Computed values

V5Mg (space group Cmmm, no. 65), lattice parameters set to V5Al values by GGA-PBEsol (remark: without LO-TO splitting) => top zone-centre optical mode 419 1/cm
V2Os3 (space group I4/mmm, no. 139) by PET-OMat-S (machine-learned potential) (remark: without LO-TO splitting) => top zone-centre optical mode 297 1/cm
SrThBr6 (space group R-3, no. 148) by SG4 (remark: without LO-TO splitting) => top zone-centre optical mode 186 1/cm
rock-salt magnesium sulphide by PET-OMAD-S (machine-learned potential) (remark: without LO-TO splitting) => top zone-centre optical mode 250 1/cm [measured: highest zone-centre phonon 240 cm⁻¹ (infrared spectroscopy)]
Zn4Si (space group I-42m), on the lattice of Au4Si by PET-OMat-S (machine-learned potential) (remark: without LO-TO splitting) => top zone-centre optical mode 274 1/cm
NbWMo4 (space group P3m1, no. 156) by GGA-PBEsol (remark: without LO-TO splitting) => top zone-centre optical mode 260 1/cm
HfPtSe3Te (space group P3m1, no. 156), (0001)-plane biaxial strain: +0.75% by rVV10 (remark: without LO-TO splitting) => top zone-centre optical mode 198 1/cm
CaRu3SnGe (space group P-6m2) by GGA-PBEsol (remark: without LO-TO splitting) => top zone-centre optical mode 285 1/cm